First-principles data

Formula	Symmetry	Case	experiment	Theory	Remark	Result
CsLiSe	Cmcm	-	-	PET-MAD-S 1.6+D3(BJ) (machine-learned potential)	without LO-TO splitting	highest-frequency Γ mode without LO–TO splitting 629 cm^-1
Sr2LuFeO6	Fm-3m	-1% (001) biaxial strain	-	GGA-PBEsol	not the ground state	net magnetic moment μ 0.30 μB/atom
MoFe3B4	P-1	-	-	MACE-MPA-0 (machine-learned potential)	-	Voigt–Reuss–Hill shear modulus 129.6 GPa; Young's modulus E in the Hill approximation 330.3 GPa; maximum phonon frequency at Γ (simulation cell) 827.3 cm^-1; energy relative to the ordered Pm structure 14.73 meV atom⁻¹; Voigt-Reuss-Hill Poisson ratio ν_VRH 0.275; polycrystalline P-wave velocity 7.491 km/s
InSc3N3Sb	P3m1	-	-	r2SCAN+rVV10	-	mean atomic volume 18.8 A^3/atom
La3NbO7	Cmcm	+1.6% [010] uniaxial strain	unstrained La3NbO7 (Cmcm): volume = 15.01 Å³/atom (diffraction)	MACE-MPA-0 (machine-learned potential)	-	mean atomic volume 15.4 A^3/atom
PtNi3Al4	Im-3m	-	-	HSE	-	mean atomic volume 12.5 A^3/atom
BeHg3S4	R3m	-	-	HSE	-	E_f -0.33 eV per atom
HfZr2Ru4Ge4	Immm	-	-	HSE	-	near-Fermi-level density of states (DOS, window half-width ≈ 0.4 eV) 0.444 states/eV per atom
Ca2TaCo4Si3	P-4m2	constrained to the Ca2TaIr4Si3 lattice	-	SevenNet-0 (machine-learned potential)	-	Voigt–Reuss–Hill shear modulus 27.87 GPa; Young's modulus E in the Hill approximation 71.98 GPa; elastic stiffness c11 107.5 GPa; elastic stiffness c12 41.61 GPa; elastic stiffness c13 42.37 GPa; elastic stiffness c33 65.44 GPa
Pb3Sn3SSe5	P3m1	-	-	PET-OMat-S (machine-learned potential)	-	E_f -0.50 eV per atom
CoN	P-6m2	-	-	WC	doubtful: it includes the strain energy of another functional's geometry	E_f 0.46 eV per atom
Cr3Rh13	Amm2	-	-	GGA-PBEsol	-	near-Fermi-level density of states (DOS, window half-width ≈ 0.4 eV) 1.172 states/eV per atom; spin polarization near EF 8.99 %; maximum site-projected spin moment 1.233 μ_B